Computed values

r2SCAN+D3(BJ) run on MgI2 [P3m1], Se substituting for I (site 3 of 6), 1 in 24 finished: lattice constant a = 4.156 Å, lattice constant c = 20.61 Å, mean distance from the doped site to its 3 nearest neighbours = 2.649 Å, change in volume per atom = -0.514 %
r2SCAN run on Y₂C₃N₆ [#2], Au atom occupying an Y lattice site, 1 in 6 finished: lattice constant a = 3.829 Å, lattice constant b = 5.264 Å, lattice constant c = 7.357 Å, mean distance from the doped site to its 7 nearest neighbours = 2.416 Å, change in volume per atom = 1.222 %
r2SCAN+rVV10 run on ZrSnS₃Se [#6] finished: lattice constant a = 6.011 Å, lattice constant b = 3.691 Å, lattice constant c = 6.467 Å, density = 4.458 g/cm³, mean distance to the nearest neighbour = 2.566 Å, mean distance from Sn to its 6 nearest neighbours = 2.606 Å
r2SCAN run on ZrNbAlC [#186], Ge atom occupying an Al lattice site, 1 in 8 finished: lattice constant a = 3.194 Å, lattice constant c = 14.23 Å, mean distance from the doped site to its 12 nearest neighbours = 3.054 Å, change in volume per atom = -0.582 %
PBEsol run on Na₃MoO₃F₃ [#146] finished: lattice constant a = 5.626 Å, lattice constant c = 14.61 Å, density = 3.358 g/cm³, mean distance to the nearest neighbour = 2.026 Å, mean distance from Na to its 6 nearest neighbours = 2.364 Å; vs experiment: a = 5.631, c = 14.546 Å (diffraction)
r2SCAN run on Nb₂WMo₂S₁₀, Fe atom occupying a Mo lattice site (site 2 of 2) in a sheet, 1 in 4 finished: lattice constant a = 3.252 Å, lattice constant b = 28.05 Å, height between the outermost atoms = 3.149 Å, mean distance from the doped site to its 6 nearest neighbours = 2.316 Å, change in area per atom = -1.317 %
r2SCAN run on Mg3Zn5S5Se3 [Pm], Li substituting for Zn (site 4 of 5), 1 in 10 finished: lattice constant a = 6.871 Å, lattice constant b = 3.919 Å, lattice constant c = 13.02 Å, mean distance from the doped site to its 4 nearest neighbours = 2.458 Å, change in volume per atom = -0.102 %
r2SCAN run on VRh₅ [#65] finished: lattice constant a = 3.783 Å, lattice constant b = 11.29 Å, lattice constant c = 3.805 Å, density = 11.56 g/cm³, mean distance to the nearest neighbour = 2.631 Å, shortest distance between two atoms = 2.619 Å
r2SCAN run on Y₂Ga₂Se [#166] finished: lattice constant a = 4.110 Å, lattice constant c = 22.88 Å
r2SCAN run on wolframite-type GaTaO4 [P2/c], Al substituting for Ta, 1 in 4 finished: lattice constant a = 4.513 Å, lattice constant b = 5.568 Å, lattice constant c = 4.975 Å, mean distance from the doped site to its 6 nearest neighbours = 1.913 Å, change in volume per atom = -1.721 %
r2SCAN run on Fe₂CoNi₃ [#65] finished: lattice constant a = 3.501 Å, lattice constant b = 10.62 Å, lattice constant c = 3.553 Å, density = 8.714 g/cm³, mean distance to the nearest neighbour = 2.466 Å, shortest distance between two atoms = 2.451 Å
r2SCAN run on Zr₄GaC₂ [#63], Ta atom occupying a Zr lattice site (4-fold site), 1 in 24 finished: lattice constant a = 3.410 Å, lattice constant b = 11.31 Å, lattice constant c = 11.86 Å, mean distance from the doped site to its 4 nearest neighbours = 2.331 Å, change in volume per atom = -0.930 %
r2SCAN run on Rh2WO6 [P42/mnm], V substituting for W, 1 in 4 finished: lattice constant a = 4.593 Å, lattice constant c = 9.070 Å, mean distance from the doped site to its 6 nearest neighbours = 1.904 Å, change in volume per atom = -1.382 %
r2SCAN run on wurtzite magnesium telluride, In atom occupying a Mg lattice site, 1 in 18 finished: lattice constant a = 4.592 Å, lattice constant c = 7.481 Å, mean distance from the doped site to its 4 nearest neighbours = 2.986 Å, change in volume per atom = 1.246 %
PBEsol run on Na₂LaYS₄ [#10] finished: lattice constant a = 6.972 Å, lattice constant b = 4.058 Å, lattice constant c = 7.037 Å, density = 3.561 g/cm³, mean distance to the nearest neighbour = 2.800 Å, β of the conventional cell = 109.6 °
r2SCAN run on chalcopyrite zinc germanium diarsenide, Ti atom occupying a Zn lattice site, 1 in 8 finished: lattice constant a = 5.704 Å, lattice constant c = 11.21 Å, mean distance from the doped site to its 4 nearest neighbours = 2.519 Å, change in volume per atom = 1.225 %
r2SCAN run on LaZr₂CrN₄ [#11], P atom occupying a N lattice site (next to 1 Cr), 1 in 16 finished: lattice constant a = 3.294 Å, lattice constant b = 11.49 Å, lattice constant c = 5.937 Å, mean distance from the doped site to its nearest neighbour = 2.154 Å, change in volume per atom = 4.535 %
HSE06 run on tetragonal zircon bismuth vanadium tetraoxide [#141], Co atom occupying a Bi lattice site, 25% Co finished: lattice constant a = 7.268 Å, lattice constant c = 6.466 Å, change in volume per atom = -0.450 %
r2SCAN run on Hf₃Zr₃FeBi₂ [#157], Sc atom occupying a Zr lattice site, 1 in 9 finished: lattice constant a = 7.794 Å, lattice constant c = 3.724 Å, mean distance from the doped site to its 13 nearest neighbours = 3.298 Å, change in volume per atom = 0.650 %
PBEsol run on UPtGa₅ [#123] (remark: not the ground state) finished: lattice constant a = 4.293 Å, lattice constant c = 6.730 Å; vs experiment: a = 4.341, c = 6.813 Å (HoGa5Co type)
r2SCAN run on Zr₂Ti₂NbN₅ [#166], W atom occupying a Nb lattice site, 1 in 4 finished: lattice constant a = 3.118 Å, lattice constant c = 38.33 Å, mean distance from the doped site to its 6 nearest neighbours = 2.211 Å, change in volume per atom = -0.297 %
r2SCAN run on Y₃ZrAs₄ [#65], Bi atom occupying an As lattice site (next to 4 Y and 2 Zr), 1 in 16 finished: lattice constant a = 8.152 Å, lattice constant b = 11.49 Å, lattice constant c = 4.058 Å, mean distance from the doped site to its 6 nearest neighbours = 3.000 Å, change in volume per atom = 1.755 %
HSE06 run on Pb2MoO5 [C2/m], W substituting for Mo, 16.7% W finished: lattice constant a = 14.33 Å, lattice constant b = 5.865 Å, lattice constant c = 7.456 Å, mean distance from the doped site to its 4 nearest neighbours = 1.773 Å, change in volume per atom = 0.072 %
HSE06 run on NaNbRhIn [#216] finished: lattice constant a = 6.461 Å, density = 8.215 g/cm³, mean distance to the nearest neighbour = 2.797 Å, mean distance from Na to its 8 nearest neighbours = 2.798 Å
PBEsol run on VCrPd₆ [#123] finished: lattice constant a = 3.841 Å, lattice constant c = 7.671 Å
r2SCAN run on Sc4AsSbBi2 [P2/m], P substituting for Bi (site 1 of 2), 1 in 8 finished: lattice constant a = 7.109 Å, lattice constant b = 4.097 Å, lattice constant c = 7.136 Å, mean distance from the doped site to its 6 nearest neighbours = 2.808 Å, change in volume per atom = -1.840 %
HSE06 run on Y3TaO7 [P-1], S substituting for O (site 4 of 7), 1 in 28 finished: lattice constant a = 6.486 Å, lattice constant b = 6.389 Å, lattice constant c = 7.573 Å, mean distance from the doped site to its nearest neighbour = 2.319 Å, change in volume per atom = 2.290 %
r2SCAN+D3(BJ) run on N5S5Cl [C2/c] finished: lattice constant a = 7.958 Å, lattice constant b = 14.26 Å, lattice constant c = 7.129 Å
r2SCAN run on Al₄P₂AsSb [#156] finished: lattice constant a = 4.017 Å, lattice constant c = 13.27 Å
r2SCAN run on Sr₂Cu₃Al₆ [#157] finished: lattice constant a = 7.782 Å, lattice constant c = 4.178 Å
r2SCAN run on Tl2CuNiF6 [P4/mmm] (remark: not the ground state) finished: lattice constant a = 4.093 Å, lattice constant c = 8.167 Å
r2SCAN run on ScPd2Pb [Fm-3m], Bi substituting for Pb, 12.5% Bi finished: lattice constant a = 6.656 Å, mean distance from the doped site to its 8 nearest neighbours = 2.918 Å, change in volume per atom = 0.383 %